Computed values

MgRuO4 (space group Pnc2), -0.8% biaxial strain in the (001) plane by DFT (r2SCAN) -> calculated band gap 0.00 eV
Cu2CdHfS2Se2 (space group Fmm2) by hybrid DFT (HSE06) -> calculated band gap 2.16 eV
CaZn2P2 (space group P-3m1), +1.5% uniaxial strain along [11-20] by DD-PBE0 -> calculated band gap 1.19 eV
InBY4Sb6 (space group Cm) by MS-B86bl -> calculated band gap 0.00 eV
L12 NbRu3, under uniaxial strain of +2% in the [001] direction, other dimensions fixed by DFT (r2SCAN) -> calculated band gap 0.00 eV; vs expt.: unstrained NbRu3 (phase not stated): band gap 0 eV (a metal, no gap)
Hf2SSe3 (space group Pm) by DFT (r2SCAN) -> calculated band gap 0.83 eV; vs expt.: Hf2SSe3 (alloy, P-3m1): band gap 1.35 eV (300 K, optical absorption edge)
1T-TaSe2 by sX-LDA -> calculated band gap 0.00 eV; vs expt.: TaSe2 (P63/mmc): band gap 0 eV (a metal, no gap)
Cd4SrO5 (space group I4/m) by hybrid DFT (HSE06) -> calculated band gap 1.64 eV
TiZrPbSe6 (space group R3) by rVV10 -> calculated band gap 0.00 eV
CaZnGa2Al (space group I-4m2) by DFT (LDA) -> calculated band gap 0.00 eV
BN (space group Fmm2) by GW (G₀W₀@HSE06) -> calculated band gap 5.47 eV; vs expt.: BN (hexagonal, P63/mmc): band gap 6.4 eV (approximate)
BaMgO2 (space group P4/nmm) by GW (G₀W₀@r2SCAN) -> calculated band gap 4.50 eV